DFT results

Within r²SCAN+rVV10, a 2D sheet of rhombohedral CrBr3 (thickness 1 layer) is found to have a net magnetic moment μ of 0.75 μB/atom. Within rVV10, L10 NiFe (P4/mmm, no. 123) is found to have a net magnetic moment μ of 1.59 μB/atom. Experiment gives Fe0.5Ni0.5 (alloy, Fm-3m) a saturation moment per atom of 1.65 μB (magnetisation). Within PBEsol, Ta3Mn3Sn2 (P-6m2, no. 187) is found to have a net magnetic moment μ of 0.62 μB/atom. BaSrRuSnO6 (I-4, no. 82) was studied in PBE, where its net magnetic moment μ equals 0.20 μB/atom. A (10-10) slab of RhCo (R-3m, no. 166) (5.3 Å thick film) was studied in PBEsol, where its net magnetic moment μ equals 1.32 μB/atom. The (100) surface of Li2CrF6 (P42/mnm) (6.9 Å film) was studied in PBEsol, where its net magnetic moment μ equals 0.22 μB/atom. A film with its surfaces parallel to the (10-10) planes of FeSe (about 10 Å thick, with sulfur in place of the outermost selenium) was studied in PBE, where its net magnetic moment μ equals 1.03 μB/atom. Within r2SCAN, C38-type MnAlGe is found to have a net magnetic moment μ of 0.74 μB/atom. Measurements on MnAlGe (P4/nmm) find a saturation moment per atom of 0.567 μB (Cu2Sb type, spontaneous moment). Within PBE, a 2D sheet of FePS3 (C2/m, no. 12) (thickness 1 layer) is found to have a net magnetic moment μ of 0.79 μB/atom. Mn6MgInC2 (Fm-3m, no. 225) was studied in r2SCAN, where its net magnetic moment μ equals 2.01 μB/atom. A (110) slab of Fe2PtNi (Pmmm, no. 47) (6.4 Å thick film) was studied in PBEsol, where its net magnetic moment μ equals 1.69 μB/atom. Within PBE, GdRuPdSi2 (I-4m2, no. 119) is found to have a net magnetic moment μ of 1.42 μB/atom. Within PBE, MnNiAgGa (P4mm, no. 99) is found to have a net magnetic moment μ of 0.82 μB/atom. Within r2SCAN, face-centered cubic Ni is found to have a net magnetic moment μ of 0.72 μB/atom. Experimentally, Ni (Fm-3m) has a saturation moment per atom of 0.6 μB (fcc). A (10-10) slab of CrMnTe2 (P-3m1, no. 164) (3.5 Å thick film) was studied in PBEsol, where its net magnetic moment μ equals 1.93 μB/atom. A (001) slab of MnFe2Ni3 (P2/m, no. 10) (18.2 Å thick film) was studied in PBEsol, where its net magnetic moment μ equals 1.56 μB/atom. Within PBEsol, MnW3 (Fm-3m, no. 225) (remark: doubtful) is found to have a net magnetic moment μ of 0.17 μB/atom. Within PBEsol, a (110) slab of Fe3Ni2 (C2/m, no. 12) (7.5 Å thick film) is found to have a net magnetic moment μ of 1.88 μB/atom. IrCo6 (C2/m, no. 12) was studied in PBEsol, where its net magnetic moment μ equals 1.35 μB/atom. MoNiSi (F-43m, no. 216) was studied in AM05, where its net magnetic moment μ equals 0.41 μB/atom. Within AM05, Fe2CoNi (P4/mmm) is found to have a net magnetic moment μ of 2.00 μB/atom. Within PBEsol, Pa4S7O (P-43m, no. 215) is found to have a net magnetic moment μ of 0.32 μB/atom. Within PBEsol, a (10-10) slab of hcp Co (10.8 Å thick film) is found to have a net magnetic moment μ of 1.66 μB/atom. Within PBEsol0, BaSrNiWO6 (F-43m, no. 216) is found to have a net magnetic moment μ of 0.20 μB/atom. A (110) slab of CsCl-type VFe (12.0 Å thick film) was studied in PBEsol, where its net magnetic moment μ equals 0.20 μB/atom. A (001) slab of FeSi-type MnSi (4.5 Å thick film) was studied in LDA, where its net magnetic moment μ equals 1.17 μB/atom. Within LAK, MnFe2Co (P4mm, no. 99) is found to have a net magnetic moment μ of 2.66 μB/atom. Within LDA, a sheet of 1T-CrTe2 (P-3m1) (3 layers) is found to have a net magnetic moment μ of 0.83 μB/atom. The (110) surface of Fe4Ni (I4/m) (8.9 Å film) was studied in PBEsol, where its net magnetic moment μ equals 2.29 μB/atom. AgTiGe (P-62m, no. 189) was studied in PBE, where its net magnetic moment μ equals 0.18 μB/atom. Within PBEsol, the (010) surface of TiVO4 (Cmmm) (6.6 Å film) is found to have a net magnetic moment μ of 0.17 μB/atom. Within r2SCAN, MnNiCo2Pd12 (I4/mmm) is found to have a net magnetic moment μ of 0.80 μB/atom.